Task: estimate the r2SCAN+D3(BJ) result for Ga4TeS3 (P3m1) (-0.75% biaxial strain in the (0001) plane).
Answer: volume 23.4 Å³ per atom

Task: estimate the DFT-r2SCAN result for Ba2SrCaS4 (Cmmm, #65).
Answer: ε(0) 17.1

Q: What does r2SCAN+rVV10 give for Co2HfGa (P4/mmm, #123)?
A: The volume is 13.3 Å³ per atom.

Task: estimate the DFT-HSE06 result for AgCuGa2 (I4/mmm, #139).
Answer: calculated band-gap energy 0.00 eV

Q: What does DFT-PBEsol give for Zr4Al (I4/m)?
A: The calculated band-gap energy is 0.00 eV.

Task: estimate the PET-MAD-S 1.6 (machine-learned potential) result for Mo2RuAl9 (P312, #149).
Answer: GH 80.43 GPa, Young's modulus E in the Hill approximation 201.9 GPa, elastic modulus C11 231.5 GPa, elastic modulus C12 106.4 GPa, elastic modulus C13 72.60 GPa and elastic modulus C33 271.5 GPa

Q: What does DFT-r2SCAN give for Ga7P4As2Sb (R3m, #160) (remark: doubtful: the gap is so narrow that the bands may be inverted)?
A: The mh* (harmonic average over directions) is 0.197 m₀.

Task: estimate the DFT-r2SCAN result for Zr3PtAl3Ge2 (P-62m, #189).
Answer: volume 17.6 Å³ per atom

Q: What does PBEsol+D3 give for KLiCu2Br4 (I222, #23) (-1% uniaxial strain parallel to [010])?
A: The calculated direct band gap is 2.648 eV.

Q: What does B1WC give for Si6GeC5 (P31m, #157)?
A: The calculated direct band gap is 2.358 eV.

Q: What does revM11 give for B2NP (P3m1, #156) (under an applied pressure of 16 GPa)?
A: The calculated direct band gap is 6.746 eV.

Task: estimate the DFT-HSE06 result for CrWPt2 (C2/m, #12).
Answer: mean density of states in a window of roughly ±0.4 eV centred on EF 0.484 states/eV per atom, DOS spin polarization near EF 14.29 % and maximum local spin moment 3.562 μB

Task: estimate the MACE-MPA-0 (machine-learned potential) result for Sc3AlO (Pm-3m, #221).
Answer: volume 17.0 Å³ per atom

Q: What does r2SCAN+D3(BJ) give for Zn4Br7Cl (Fmm2, #42)?
A: The calculated band-gap energy is 3.59 eV.

Task: estimate the MACE-MPA-0 (machine-learned potential) result for IrPtCuAl (F-43m).
Answer: lowest optical-branch frequency at the BZ center (negative for an imaginary mode) 131.7 cm-1

Task: estimate the DFT (LDA) result for SbN9 (R-3) (at 8 GPa).
Answer: calculated band-gap energy 2.03 eV

Q: What does DFT (LDA) give for CuCd2GaSe4 (I-4, #82) (remark: without LO-TO splitting)?
A: The top zone-centre optical mode is 251 cm-1.

Task: estimate the DFT-HSE06 result for Sr2ScRuO6 (Fm-3m, #225) (remark: not the ground state).
Answer: maximum local spin moment 1.825 μB
Experimentally, Sr2ScRuO6 (P21/c) has an ordered moment of 1.97 μB (for Ru, 3 K, neutron powder diffraction).

Q: What does DFT-r2SCAN give for CoAg3C6N6 (P-31m, #162)?
A: The ε(0) is 4.2.

Q: What does SOGGA give for Cu2GeS3 (Imm2) (+1.2% uniaxial strain along [001])?
A: The mean density of states in a window of roughly ±0.2 eV centred on EF is 0.080 states/eV per atom, the total energy per atom referenced to zero strain is 0.406 meV atom⁻¹ and the axial stress under uniaxial loading (tensile positive) is 0.670 GPa.

Q: What does r2SCAN+D4 give for Ba2PoTe (P4/mmm, #123)?
A: The volume is 44.9 Å³ per atom.

Task: estimate the DFT-r2SCAN result for SnSi3O8 (P3, #143).
Answer: volume 17.4 Å³ per atom

Q: What does DFT-r2SCAN give for Si4GeC3 (P-43m) (-1.6% biaxial strain in the (001) plane)?
A: The volume is 12.4 Å³ per atom.

Q: What does r2SCAN+D3(BJ)-ATM give for wurtzite gallium phosphide (P63mc, #186) (under biaxial strain of -0.75% in the (10-10) plane)?
A: The volume is 19.8 Å³ per atom.
As measured, unstrained GaP (F-43m) has a volume of 20.24 Å³/atom (diffraction).

Q: What does SG4 give for CsKS (P42/mmc)?
A: The lowest optical-branch frequency at the BZ center (negative for an imaginary mode) is 44.73 cm-1, the mean high-frequency relative permittivity is 3.395 and the n_avg (long-wavelength limit, mean over directions) is 1.843.

Task: estimate the DFT-PBEsol result for cristobalite-type PNO (I212121, #24).
Answer: ε(0) 6.2

Q: What does PBEsol+U+D4 give for BaMgOS (P63mc, #186) (remark: without LO-TO splitting)?
A: The top zone-centre optical mode is 639 cm-1.

Q: What does DFT-HSE06 give for Cd2AsI (I-42d, #122) (under an applied pressure of 1 GPa)?
A: The calculated direct band gap is 1.515 eV.

Task: estimate the DFT (LDA) result for indium selenoiodide (C2/m, #12).
Answer: highest Γ-point phonon frequency of the simulation cell 219.7 cm-1

Q: What does rev-vdW-DF2 give for Hf2MoPd (P4/mmm, #123)?
A: The mean density of states in a window of roughly ±0.2 eV centred on EF is 0.666 states/eV per atom and the average vF is 4.087 10⁵ m/s.

Q: What does DFT (LDA) give for TlSbTeO6 (P312, #149) (remark: without LO-TO splitting)?
A: The top zone-centre optical mode is 659 cm-1.

Task: estimate the DFT-HSE06 result for MgCu2SnTe3Se (Cm, #8).
Answer: electron effective mass 0.12 m₀